DFT results

## rutile GeO2 [P42/mnm]
LDA results
cell volume per atom: 9.1 A^3/atom
experimental value: volume = 9.22 Å³/atom (diffraction)